formula & symmetry & system & method & remark & result & measured \\
\hline
(001)-oriented NiRuSi$_{2}$ surface & P2$_{1}$ & 9.1-Å-thick slab & DFT-PBE & - & work function 4.5 eV & - \\
silica (SiO$_{2}$) & Cc & - & non-SCC DFTB (tight binding) & - & volume 14 Å³/atom & volume = 14.74 Å³/atom (diffraction) \\
(110)-oriented β-yttrium disilicate surface & C2/m & 10.8-Å-thick slab & DFT-PBE & - & mean distance to the nearest neighbour 1.746 Å; distance between the film's outermost nuclei 9.688 Å; shortest distance between two atoms 1.626 Å & - \\
TaMoS2Se2 & P3m1 & P substituting for S (next to 3 Ta), 1 in 8 & optB88-vdW & - & density of states within about 0.4 eV of the Fermi level 0.367 states/eV per atom & - \\
(10$\bar{1}$0)-oriented Al$_{2}$GaInO$_{6}$ surface & P$\bar{3}$m1 & 11.0-Å-thick slab & DFT-PBE & - & theoretical band gap 1.7 eV & - \\
VCr & Pm-3m & - & DFT-PBEsol & - & density of states within about 0.4 eV of the Fermi level 0.892 states/eV per atom & - \\
ZrTaN & - & thin (100)-oriented layer, thickness ≈ 8 Å, Nb substituted for the outermost Zr & DFT-PBE & - & density of states within about 0.2 eV of the Fermi level 0.770 states/eV per atom & - \\
AlGaAsSb & P3m1 & - & PBE+D3(BJ) & - & theoretical widest gap near the Fermi level 0.308 eV; theoretical gap between filled and empty levels 0.308 eV & - \\
In4Te2SeS & Cm & sheet, 2 layers & r²SCAN+D3(BJ) & doubtful & ionization energy 5.3 eV & - \\
(010)-oriented Sn$_{2}$Ge$_{3}$Se$_{2}$Te$_{3}$ surface & Cm & 4.2-Å-thick slab & DFT-PBE & - & ionization energy 4.4 eV & - \\
Au2AgSn & P-6m2 & (11-20) surface, 8.3 Å film & PBE+D3(BJ) & doubtful: it includes the strain energy of another functional's geometry & surface energy 0.8 J/m2 & - \\
Zn$_{2}$TeSe & P$\bar{4}$m2 & neutral tellurium vacancy (V$_\text{Te}$), 32-atom simulation cell & DFT-PBEsol & - & mean outward shift of the defect site's first shell of neighbours -0.143 Å; largest shift of a host atom 0.829 Å & - \\
Zr2Ta5C7 & P-1 & neutral Zr-on-Ta antisite (site 3 of 3), 28-atom cell & DFT-r2SCAN & - & density of states within about 0.4 eV of the Fermi level 0.275 states/eV per atom & - \\
AlGa$_{4}$N$_{4}$P & R3m & neutral nitrogen vacancy (V$_\text{N}$) (site 2 of 4), 30-atom simulation cell & DFT-PBEsol & - & mean outward shift of the defect site's first shell of neighbours -0.089 Å; largest shift of a host atom 0.150 Å & - \\
(11$\bar{2}$0)-oriented ZnCdSeTe surface & R3m & 6.6-Å-thick slab & WC & - & ionization energy 5.4 eV & - \\
(010)-oriented Co$_{2}$VTiSi$_{2}$ surface & P2$_{1}$/m & 3.6-Å-thick slab & MACE-MPA-0 (machine-learned potential) & - & surface energy 2.3 J/m2 & - \\